Computed values

## Zn2N in No. 58
revTPSS results
remark: doubtful: it includes the strain energy of another functional's geometry
E_form: 0.4 eV atom⁻¹

## BiNbO4 in No. 36, +2.25% uniaxial strain along [010]
DFT (PBEsol) results
computed band gap: 2.3 eV
observed: unstrained BiNbO4 (phase not stated): band gap = 3.5 eV

## Mg2ScPd2 in C2/m, -0.8% uniaxial strain along [001]
DFT (PBEsol) results
distance from Mg to its farthest first-shell neighbor: 3.401 angstrom
mean lateral strain ε_lat: 0.360 %

## 1T-TiS2 in P-3m1, +2.25% shear strain between [11-20] and [1-100]
r²SCAN+D3(BJ) results
computed band gap: 0.0 eV
observed: TiS2 (P-3m1): band gap = 0.3 eV (give or take 0.1, an indirect gap, at an unstated temperature, by angle-resolved photoemission, on a nearly stoichiometric sample)

## GaAlAsSb in No. 26
DFT (PBEsol) results
modulus of rigidity (Hill average): 33.67 GPa
VRH Young's modulus: 85.17 GPa
Poisson's ratio νH in the Hill approximation: 0.265
empirical-model Hv: 5.084 GPa
polycrystalline P-wave velocity: 4.711 km/s

## Lu3RhNi2 in No. 123
DFT (PBEsol) results
mean atomic volume: 17 Å^3/atom

## Hf4ZrS9Te in No. 156, +3% uniaxial strain along [11-20]
HSE06+D3(BJ) results
computed band gap: 0.0 eV

## NiSi in No. 59, +1.12% shear strain between [001] and [010]
HSE06 hybrid DFT results
lowest ω_opt(Γ) (< 0 if imaginary): 188.0 cm^-1

## Hf3WSe5Te3 in No. 156
MS2 results
density of states within about 0.4 eV of the Fermi energy: 0.312 states/eV per atom

## InGaAl4Sb6 in P3m1
PET-MAD-S 1.6 (machine-learned potential) results
stiffness matrix element C44: 20.65 GPa
Poisson's ratio νH in the Hill approximation: 0.276
empirical-model Hv: 3.950 GPa
polycrystalline P-wave velocity: 4.251 km/s
polycrystalline shear wave velocity: 2.365 km/s
ΘD (elastic): 251.6 K

## BaCrF6 in No. 166
r²SCAN+rVV10 results
maximum atom-resolved spin moment: 1.779 μ_B

## SrPt3Cu2 in P6/mmm
HSE06 hybrid DFT results
mean atomic volume: 18 Å^3/atom

## SrSnF6 in No. 149
DD-r²SCANH results
computed minimum direct band gap: 12.29 eV

## L12 TiPd3
DFT-LDA results
density of states within about 0.2 eV of the Fermi energy: 0.613 states/eV per atom
average electron speed at the Fermi level: 1.986 10⁵ m/s

## ScSe in No. 194
HSE06 hybrid DFT results
density of states within about 0.2 eV of the Fermi energy: 0.407 states/eV per atom
average electron speed at the Fermi level: 5.694 10⁵ m/s

## Al3N2P in No. 119
r2SCAN meta-GGA results
a-axis length: 3.375 angstrom
unit-cell parameter c: 13.88 angstrom
calculated density: 2.940 g/cm3
⟨dNN⟩: 2.001 angstrom